Simulation summary

| Crystal | Space group | System | Functional | Remark | Result | lab value |
|---|---|---|---|---|---|---|
| Al2PAs | Pm | +1.6% uniaxial strain along [010] | PET-OMat-S+D3(BJ) (machine-learned potential) | - | volume 21.6 Å³/atom | - |
| delafossite CuRhO2 | - | +2.4% isotropic strain within the (0001) plane | PET-OMAD-S (machine-learned potential) | - | volume 11.8 Å³/atom | unstrained CuRhO2 (R-3m): volume = 11.71 Å³/atom (diffraction) |
| Al7Ga2P3As6 | Cm | uniaxial [100] strain of -3% | PET-OMAD-S (machine-learned potential) | - | volume 21.7 Å³/atom | - |
| Ta4Co6RuCu | Cm | - | GGA-PBEsol | - | density 13.51 g/cm³; mean distance to the nearest neighbour 2.464 Å; lattice constant a 8.351 Å; lattice constant b 4.762 Å; lattice constant c 7.681 Å; β of the conventional cell 91.04 ° | - |
| In3GaSbP3 | R3m | -0.5% biaxial strain in the (0001) plane | r2SCAN meta-GGA | - | volume 26.2 Å³/atom | - |
| BST 50/50 (BaSrTi2O6) | P4/mmm | (110) in-plane biaxial strain of +3.6%, no out-of-plane cell relaxation | GGA-PBEsol | - | energy relative to the unstrained cell 36.99 meV/atom; mean in-plane stress, positive in tension 12.57 GPa | - |
| WVN2 | P4/mmm | - | r2SCAN meta-GGA | doubtful | spin polarisation near the Fermi level 10.00 %; largest spin moment on one atom 1.720 μB | - |
| γ-dinickel orthosilicate | - | ferromagnetic configuration | LDA (VWN) | - | net moment 0.57 μB/atom | - |
| HfSnO4 | P21/c | - | r2SCAN meta-GGA | doubtful: it includes the strain energy of another functional's geometry | energy of formation -2.90 eV/atom | - |
| Cd8S3Se5 | P2/m | - | GGA-PBEsol | - | density 6.798 g/cm³; mean distance to the nearest neighbour 2.749 Å; lattice constant a 6.788 Å; lattice constant b 3.913 Å; lattice constant c 12.99 Å; β of the conventional cell 100.0 ° | - |
| akimotoite (magnesium metasilicate) | R-3 | under 2.5 GPa pressure | rigid-ion Morse (force field) | - | volume 9.1 Å³/atom | MgSiO3 (R-3) at ambient pressure: volume = 8.75 Å³/atom (diffraction) |
| Nb3Al3C5 | P63/mmc | - | GGA-PBEsol | - | density 5.732 g/cm³; mean distance to the nearest neighbour 2.083 Å; lattice constant a 3.245 Å; lattice constant c 26.67 Å; mean distance from the Nb site to its 6 nearest neighbours 2.288 Å | - |
| PbB2CGe | Ima2 | under 9 GPa pressure | revPBE | - | calculated band gap 0.00 eV | - |
| Ba3AsBi | P63/mmc | - | PBE+D3(BJ) | doubtful | density of states within about 0.2 eV of the Fermi level 0.039 states/eV per atom | - |
| tin(II) oxide (SnO) | Pmn21 | under 2 GPa pressure | rVV10 | - | lattice constant a 3.389 Å; lattice constant b 5.754 Å; lattice constant c 3.723 Å; density 6.163 g/cm³; mean distance to the nearest neighbour 2.167 Å; shortest distance from Sn to its first shell of neighbours 2.167 Å | SnO (P4/nmm) at ambient pressure: density = 6.4465 g/cm³ (273 K, specific gravity, calcined at 300 C) |
| MgRuO3 | R-3 | - | PET-OMat-S (machine-learned potential) | - | bulk modulus 148 GPa | - |